With HSE06@PBE, we obtain for BiNaS2 (R-3m, #166) (biaxial ε∥ = -1.6%, (0001) plane) a computed band gap of 2.19 eV. Measurements on BiNaS2 (alloy, Fm-3m) find a band gap of 1.4 eV (nanostructure, optical absorption).